Computed values

Task: estimate the HISS result for S3SiTl [P-31m].
Answer: computed minimum vertical band gap 1.941 eV

Task: estimate the r²SCAN+D3(BJ) result for zirconium diselenide [R-3m] (under an applied pressure of 1 GPa).
Answer: computed minimum vertical band gap 1.352 eV
In experiments on ZrSe2 (P-3m1) at ambient pressure, the smallest direct gap is 1.61 eV.

Q: What does CAM-B3LYP give for thortveitite-type scandium pyrogermanate?
A: The computed minimum vertical band gap is 9.588 eV.

Task: estimate the SCAN0 result for AlAs3GaIn [P3m1] (+1.5% uniaxial deformation along [0001]).
Answer: computed minimum vertical band gap 1.719 eV

Task: estimate the PBEsol result for zinc-blende copper(I) bromide (under an applied pressure of 0.5 GPa).
Answer: computed minimum vertical band gap 0.456 eV
In the lab, CuBr (cubic, F-43m) at ambient pressure shows a band gap of 2.94 eV (300 K, direct).

Task: estimate the HSE06 result for BeCd5S4Se2 [Cm].
Answer: computed minimum vertical band gap 2.090 eV

Q: What does HSE06 give for magnesium boron nitride [P4/mmm] (+1.6% (001) biaxial strain, out-of-plane dimension fixed)?
A: The computed minimum vertical band gap is 1.479 eV.

Q: What does HSE06 give for Al5As2InP4 [P3m1]?
A: The computed minimum vertical band gap is 2.094 eV.

Q: What does optPBE-vdW give for C3Cd2N6Zn [C2/m] (+2% (010) biaxial strain, out-of-plane dimension fixed)?
A: The computed minimum vertical band gap is 2.224 eV.

Q: What does HSE06 give for S2SeZn3 [R3m] (+4.5% isotropic strain within the (0001) plane)?
A: The computed minimum vertical band gap is 2.644 eV.

Q: What does HSE06 give for In2Ga3P4Sb [R3m] (+1.6% biaxial strain in the (0001) plane, other dimensions held)?
A: The computed minimum vertical band gap is 0.297 eV, the E_strained − E_unstrained is 6.444 meV/atom and the avg. in-plane stress (+ = tension) is 2.576 GPa.

Task: estimate the B3LYP result for cadmium metavanadate [Amm2] (constrained to the ZnV2O6 lattice).
Answer: computed minimum vertical band gap 3.684 eV